Computed values

Calculations on Mo2 Nb1 Si6 (No. 21) with MACE-MPA-0 (machine-learned potential) yield a volume per atom of 13.8 Å³/atom.
Calculations on B1 AlN with PBEsol yield a volume per atom of 8.3 Å³/atom. Experimentally, AlN (P63mc) has a volume of 10.43 Å³/atom (diffraction).
With LDA, we obtain for PbMgSeTe (P3m1) (at 1.5 GPa) a volume per atom of 31.9 Å³/atom.
Calculations on hexagonal PtPb (biaxially strained by +0.5% in the (10$\bar{1}$0) plane) with PET-MAD-S 1.6 (machine-learned potential) yield a volume per atom of 22.6 Å³/atom. Measurements on unstrained PtPb (P63/mmc) find a volume of 21.49 Å³/atom (diffraction).
With PET-OMat-S (machine-learned potential), we obtain for Hf1 N4 Ti2 Zr1 (No. 10) a volume per atom of 10.8 Å³/atom.
With PBE+D3(BJ), we obtain for B5 Ga1 N4 P2 (No. 38) (pressure: 1.5 GPa) a volume per atom of 11.5 Å³/atom.
Calculations on Pb2ZrTiO6 (Amm2) with SevenNet-0 (machine-learned potential) yield a volume per atom of 14.5 Å³/atom.
Calculations on B1 RbBr with PBE+D3(BJ) yield a volume per atom of 40.8 Å³/atom. In the lab, it shows a volume of 40.65 Å³/atom (diffraction).
Calculations on In2 N5 Sc3 (No. 166) (-1.2% [0001] uniaxial strain) with PET-OMat-S+D3(BJ) (machine-learned potential) yield a volume per atom of 11.7 Å³/atom.
With MACE-MPA-0 (machine-learned potential), we obtain for Ge1 Hf3 O8 (No. 38) a volume per atom of 11.1 Å³/atom.
Calculations on fluorite-type NiSi$_{2}$ (pressure: 12 GPa) with GFN1-xTB (tight binding) yield a volume per atom of 13.6 Å³/atom. Measurements on NiSi2 (Fm-3m) at ambient pressure find a volume of 13.17 Å³/atom (diffraction).
With PW91, we obtain for Pb2 Se3 Sn1 (No. 164) (pressure: 4 GPa) a volume per atom of 27.2 Å³/atom.